ZrCu₂ (Cmcm); LAK; DOS within ~0.2 eV of EF: 0.870 states/eV per atom
Ir₂CuZn (P4mm); HSE06; θD from elastic constants: 352.2 K
magnesium metavanadate (MgV₂O₆) (Amm2); PBEsol; ΔHf: -2.4 eV atom⁻¹ [experimental value: MgV2O6 (C2/m): formation enthalpy -2200 kJ/mol (298 K, Kubaschewski's thermochemical tables)]
InSb3P2As2 (Cm); PBEsol (remark: without LO-TO splitting); highest Γ-point phonon frequency: 312 1/cm
stannite Cu₂HgSiTe₄ (I4̄2m); PBEsol; ΔHf: -0.1 eV atom⁻¹
L12 PtNi₃; rev-vdW-DF2; volume per atom: 12 Å^3/atom
Mg4RhZn (P4/mmm); LDA; calculated bandgap energy: 0.0 eV
Ca₆SnSe₂S₆ (Fm3̄m); HISS+SOC; calculated bandgap energy: 2.5 eV